Calculated properties

HfSi2N4 (space group Imma) (on the lattice of GeSi2N4) was studied in r2SCAN meta-GGA, where its calculated Eg^dir equals 1.063 eV.

Sn2GeSi3N8 (space group Pm) (+2.25% biaxial strain in the (001) plane, other dimensions held) was studied in HSE06@PBE, where its calculated Eg^dir equals 3.134 eV.

Within PBE0@PBE, GeSiO4 (space group I-4, #82) (-2% uniaxial deformation along [100]) is found to have a calculated Eg^dir of 7.386 eV.

Within HSE06@PBE, AlBNP (space group P3m1, #156) ((0001) biaxial strain, ε∥ = -3%, ε⊥ = 0) is found to have a calculated Eg^dir of 2.256 eV.

MgZn5O6 (space group P-4m2, #115) (+0.75% uniaxial deformation along [100]) was studied in PBE0@PBE, where its calculated Eg^dir equals 3.378 eV.

WMoSe4 (space group P-6m2, #187) (-1.2% equibiaxial strain in (0001)) was studied in GW (G0W0 from PBE) (remark: doubtful), where its calculated Eg^dir equals 1.996 eV. In experiments on unstrained WMoSe4 (alloy, P63/mmc), the smallest direct gap is 1.56 eV (optical absorption at room temperature).

An isolated sheet of Sb2S3 (lattice fixed to that of Sb2Se3) was studied in HSE06@PBE, where its calculated Eg^dir equals 1.405 eV.

Within revTPSS, Al5PAs4 (space group R3m) (+1% biaxial strain in the (0001) plane) is found to have a calculated Eg^dir of 2.131 eV.

Li3NbS4 (space group P-43m, #215) ((001) biaxial strain, ε∥ = +2.25%, ε⊥ = 0) was studied in GGA-PBEsol, where its calculated Eg^dir equals 3.075 eV.

Within DFT-LDA, Mg6HgTe7 (space group R3m, #160) is found to have a calculated Eg^dir of 1.112 eV.

Within PBE0, Cd3S2Se (space group P3m1) (at 3 GPa) is found to have a calculated Eg^dir of 2.557 eV.

Within GGA-PBE, ScInN2 (space group P3m1, #156) (-2% equibiaxial strain in (0001)) is found to have a calculated Eg^dir of 1.400 eV.

Within HSE06@PBE, AlBN2 (space group R3m) (+2% biaxial strain in the (0001) plane, other dimensions held) is found to have a calculated Eg^dir of 5.433 eV.

Within GGA-PBE, YScSi2O7 (space group C2) (+2% biaxial strain in the (001) plane, other dimensions held) is found to have a calculated Eg^dir of 4.545 eV.

Within PBEsol+D3, Na3AsS4 (space group I-43m, #217) (lattice fixed to that of Na3PS4) is found to have a calculated Eg^dir of 1.260 eV.

Within BLYP, GaAlSb2 (space group P-4m2, #115) (at p = 4 GPa) is found to have a calculated Eg^dir of 0.432 eV.